Within PET-MAD-S 1.6 (machine-learned potential), NbSiC₂ (space group P6₃mc) is found to have a V/N of 12.3 Å³ per atom.
ordered In₀.₇₅Ga₀.₂₅P₀.₂₅As₀.₇₅ (space group Pm) was studied in PET-OMAD-S (machine-learned potential), where its V/N equals 26.1 Å³ per atom.
Pt3NiAl4 (space group R3) was studied in EAM (force field), where its V/N equals 14.8 Å³ per atom.
TaSi3C2Ge2 (space group P3m1) was studied in PET-MAD-S 1.6 (machine-learned potential), where its V/N equals 14.2 Å³ per atom.
Sr₂PdO₃ (space group Immm) was studied in PBEsol, where its V/N equals 14.8 Å³ per atom. In the lab, Sr2PdO3 (Immm) shows a volume of 15.05 Å³/atom (diffraction).
Within PET-OMat-S (machine-learned potential), VNbC₂ (space group P-6m2) (-3% (0001) biaxial strain) is found to have a V/N of 9.9 Å³ per atom.
Within r²SCAN+SOC, Pb₂Ti₂P₃Cl₃ (space group P-6m2) is found to have a V/N of 21.0 Å³ per atom.
Within r²SCAN+rVV10, Hf₃NbO₈ (space group Pm-3m) is found to have a V/N of 10.5 Å³ per atom.
InB2N3 (space group Cmc21) was studied in SevenNet-l3i5 (machine-learned potential), where its V/N equals 8.4 Å³ per atom.
Ba₂TiTaO₆ (space group P4/mmm) (-1.5% (001) biaxial strain) was studied in vdW-DF-cx, where its V/N equals 13.0 Å³ per atom.
GaB₅N₃P₃ (space group P-6m2) was studied in rev-vdW-DF2, where its V/N equals 13.3 Å³ per atom.
InAl₂As₃ (space group Imm2) was studied in GFN1-xTB (tight binding), where its V/N equals 22.8 Å³ per atom.
Within r²SCAN+D3(BJ), SiSe2 (space group P-3m1) is found to have a V/N of 21.5 Å³ per atom. Experiment gives SiSe2 (Ibam) a volume of 28.25 Å³/atom (diffraction).
Within MACE-MPA-0 (machine-learned potential), GdScO3 (space group Pmm2) is found to have a V/N of 14.7 Å³ per atom. As measured, GdScO3 (Pnma) has a volume of 12.47 Å³/atom (diffraction).
Cr₆SiAs (space group Pm-3) was studied in MACE-MPA-0 (machine-learned potential), where its V/N equals 11.5 Å³ per atom.
Within r2SCAN, ordered Cd₀.₂₅Hg₀.₂₅Zn₀.₅S (space group P3m1) (-2% (0001) biaxial strain) is found to have a V/N of 22.0 Å³ per atom.